Task: estimate the PBEsol result for antiperovskite Ho3SnC.
Answer: mean atomic volume 22.1 Å³ per atom

Q: What does r2SCAN give for fergusonite lutetium tantalate (C2/c)?
A: The computed energy gap is 4.62 eV.

Q: What does HSE06 give for Ba2PdO3 (Immm)?
A: The computed smallest direct gap is 2.13 eV.

Task: estimate the r2SCAN+rVV10 result for cubic ordered Zr0.75Ti0.25As (Pm-3m).
Answer: computed energy gap 0.00 eV

Task: estimate the r2SCAN result for tetragonal Na4O(SO4) (I-4).
Answer: computed smallest direct gap 2.25 eV

Task: estimate the r2SCAN result for TbCo2Si2 (I4/mmm).
Answer: mean atomic volume 14.5 Å³ per atom
In experiments on TbCo2Si2 (I4/mmm), the volume is 14.82 Å³/atom (diffraction).

Q: What does r2SCAN give for HfO2: polar orthorhombic HfO2 with 2 La and 2 H added, and 2 Hf and 1 O removed, in charge state −2, structure ce5ac7?
A: The energy change from the start is -1.14 eV.

Task: estimate the PBEsol result for C: diamond with 1 C and 3 H added, in charge state +1, structure c6eec4.
Answer: energy change from the start -2.46 eV